{"formula": "delafossite CuAlO2", "sg": "R-3m", "xc": "DFT-PBE", "remark": "without LO-TO splitting", "top optical phonon [cm-1]": 731, "measured": "highest zone-centre phonon 773 cm⁻¹ (delafossite 3R, powder, 300 K, Raman spectroscopy)"}
{"formula": "rhombohedral perovskite lanthanum aluminate", "case": "P = 6 GPa", "xc": "PET-OMAD-S (machine-learned potential)", "volume [Å³/atom]": 10.6, "measured": "LaAlO3 (R-3c) at ambient pressure: volume 11.05 Å³/atom (diffraction)"}
{"formula": "MgSb2 (magnesium antimonide)", "sg": "I4/mcm", "xc": "DFT-PBEsol", "resistivity times mean free path, ρλ (along c) [10⁻¹⁶ Ω m²]": 9.324}
{"formula": "rutile SnO2", "sg": "P42/mnm", "case": "-1% biaxial strain in the (001) plane", "xc": "PBE0", "theoretical band gap [eV]": 3.59, "measured": "SnO2 (P42/mnm): band gap 3.5 eV (n-type electrode)"}